DFT results

FeCoPtNi in Pmmm, +1.5% uniaxial strain along [010] by DFT-PBEsol => magnetization M 1.40 μB per atom; vs lab value: unstrained FeCoPtNi (alloy, Fm-3m): saturation moment per atom 1.452 μB (50 K, isothermal magnetization)
hexagonal WP in P-6m2, #187, +2% uniaxial deformation along [11-20], cell otherwise fixed by DFT-PBE => density of electronic states g(E) within roughly 0.2 eV on either side of the Fermi level 0.426 states/eV per atom, mean Fermi velocity ⟨vF⟩ 6.248 10⁵ m/s, ΔE vs. the undeformed cell 6.222 meV atom⁻¹, tension-positive uniaxial stress 6.777 GPa
TaNbO5 in P21/m by DFT-PBE (remark: doubtful) => hole conductivity effective mass (directional harmonic mean) 2.193 m0
rhombohedral LaYAl2O6 in R32, #155 by DFT-r2SCAN => calculated lowest direct bandgap 5.194 eV
cubic perovskite CsHgF3, (001)-plane biaxial strain: +2.4%, cell clamped out of plane by RPBE => calculated lowest direct bandgap 2.062 eV
trigonal RuIr in P3m1, #156 by DFT-PBEsol => ΔEf -0.03 eV/atom
NaCl-type SnSb, uniaxial strain ∥ [111]: +1% by DFT-PBE => calculated band gap 0.00 eV; vs lab value: unstrained SnSb (alloy, R-3m): band gap 0 eV (metallic, no gap)
tetragonal Na2NiCl4 in I41/amd, #141, ferromagnetic by DFT-r2SCAN => magnetization M 0.29 μB per atom
monoclinic NbV3O8 in Cm, #8 by PBE+U => maximum spin magnetic moment on a single atom 1.840 μB
tetragonal ordered Hf0.25Zr0.5Ti0.25O2 in I-4, #82 by DFT-PBEsol => cell length a 5.010 Å, c-axis length 10.36 Å, calculated density 6.855 g/cc, mean NN distance 1.973 Å, shortest bond length from Hf to its first coordination sphere 2.033 Å, longest Hf–X distance (X = first-shell neighbor) 2.033 Å
hexagonal ThNiPb in P-62m, #189 by DFT-r2SCAN => calculated density 12.15 g/cc, mean NN distance 2.848 Å, cell length a 7.384 Å, c-axis length 4.324 Å, mean distance between the nickel site and the 9 closest atoms 2.976 Å
AgNO2 in Imm2, +1.2% uniaxial strain along [100] by rVV10 => V/N 13.7 Å^3/atom; vs lab value: unstrained AgNO2 (Imm2): volume 14.10 Å³/atom (diffraction)
trigonal Ge7Si5 in P3m1, #156, +3% isotropic strain within the (10-10) plane by Tersoff (force field) => ΔE vs. the undeformed cell 20.92 meV atom⁻¹, mean in-plane stress σ∥ (positive = tensile) 4.970 GPa
trigonal AgIn in P-3m1, #164, +3% isotropic strain within the (0001) plane by r²SCAN+SOC (remark: doubtful: the k-mesh, or the interpolation on it, may be too coarse) => density of electronic states g(E) within roughly 0.2 eV on either side of the Fermi level 0.336 states/eV per atom, mean Fermi velocity ⟨vF⟩ 9.935 10⁵ m/s
rhombohedral InAlO3 in R32, #155 by DFT-PBEsol => elastic constant C33 293.6 GPa, elastic constant C44 83.00 GPa, ν_VRH 0.305, longitudinal sound speed in the polycrystalline material 7.346 km s⁻¹, S-wave velocity of the polycrystalline material 3.892 km s⁻¹, elastic Debye temperature θD 589.7 K
tetragonal Ti2CO2 in I-4m2, #119, uniaxial strain ∥ [100]: +3% by DFT-r2SCAN => ΔE vs. the undeformed cell 6.393 meV atom⁻¹, tension-positive uniaxial stress 5.173 GPa
tetragonal Sc5In2N7 in I4/mmm, #139, +2% isotropic strain within the (110) plane by DFT-PBE => (110) out-of-plane strain -1.280 %
rhombohedral AgGaSTe in R3m, #160 by PET-MAD-S 1.6+D3(BJ) (machine-learned potential) => compression modulus 48 GPa
Ba2SnTiO6 in P4mm by PBE+U => calculated lowest direct bandgap 2.631 eV
cubic CrN by DFT-PBEsol (remark: not the ground state) => ΔEf -0.50 eV/atom; vs lab value: formation enthalpy -28.3 kcal/mol (298 K)
monoclinic Ag2PdSn in Pm, #6, +1% isotropic strain within the (001) plane by DFT-PBEsol => density of electronic states g(E) within roughly 0.2 eV on either side of the Fermi level 0.401 states/eV per atom
hcp Ni in P63/mmc by DFT-PBE => density of electronic states g(E) within roughly 0.2 eV on either side of the Fermi level 1.946 states/eV per atom, spin polarization near the Fermi level -83.09 %, maximum spin magnetic moment on a single atom 0.690 μB; vs lab value: Ni (Fm-3m): ordered moment 0.62 μB (for Ni, neutron scattering)
monoclinic ordered Ga0.25Al0.75As in P2/m, #10 by DFT-PBE => density of electronic states g(E) within roughly 0.2 eV on either side of the Fermi level 0.312 states/eV per atom
rocksalt CdTe in Fm-3m, #225 by DFT-PBE => V/N 28.9 Å^3/atom; vs lab value: CdTe (F-43m): volume 34.01 Å³/atom (diffraction)